{"compound": "ZrCoH3 (zirconium cobalt hydride)", "space_group": "Cmcm", "expt.": "a = 3.527, b = 10.463, c = 4.343 Å (powder, 298 K, diffraction, on the paper's own axes), density = 6.5 g/cm³", "method": "PBE", "cell length a [Å]": 3.532, "cell length b [Å]": 10.39, "c lattice constant [Å]": 4.322, "theoretical density [g cm⁻³]": 6.415, "average nearest-neighbor distance [Å]": 1.748, "minimum interatomic distance [Å]": 1.612}
{"compound": "Pb3S2Se", "space_group": "P-3m1", "method": "PBEsol", "cell length a [Å]": 4.221, "c lattice constant [Å]": 10.33, "theoretical density [g cm⁻³]": 7.965, "average nearest-neighbor distance [Å]": 2.971, "minimum interatomic distance [Å]": 2.957}
{"compound": "stishovite (silica)", "system": "N_{O}, 1 out of 16", "method": "PBEsol", "cell length a [Å]": 4.204, "c lattice constant [Å]": 2.693, "mean distance between the dopant and its 3 nearest neighbours [Å]": 1.804, "ΔV_atom/V_atom [%]": 0.863}
{"compound": "InGaPAs", "space_group": "I2_12_12_1", "method": "PBE", "cell length a [Å]": 5.832, "cell length b [Å]": 5.836, "c lattice constant [Å]": 11.75}
{"compound": "Li2ZnCdP2", "space_group": "P-4m2", "system": "Pb_{Li} (4-fold site), 6.25% Pb doping", "method": "PBE", "cell length a [Å]": 4.258, "c lattice constant [Å]": 6.049, "mean distance between the dopant and its 4 nearest neighbours [Å]": 2.753, "ΔV_atom/V_atom [%]": 4.512}
{"compound": "GaGe8Si3", "space_group": "P1", "system": "middle pair", "method": "PBE", "cell length a [Å]": 8.010, "cell length b [Å]": 8.026, "c lattice constant [Å]": 10.72, "d_min(Ga–Ga) [Å]": 3.896}
{"compound": "ScTaGe2Te2", "space_group": "P4mm", "method": "PBEsol", "cell length a [Å]": 3.807, "c lattice constant [Å]": 8.335}
{"compound": "Mo2CoS4", "space_group": "C2/m", "expt.": "a = 13.091, b = 3.277, c = 5.897 Å (diffraction, on the paper's own axes)", "method": "PBEsol", "cell length a [Å]": 12.15, "cell length b [Å]": 3.159, "c lattice constant [Å]": 5.847, "theoretical density [g cm⁻³]": 6.175, "average nearest-neighbor distance [Å]": 2.300, "lattice angle β of the conventional cell [deg]": 114.7}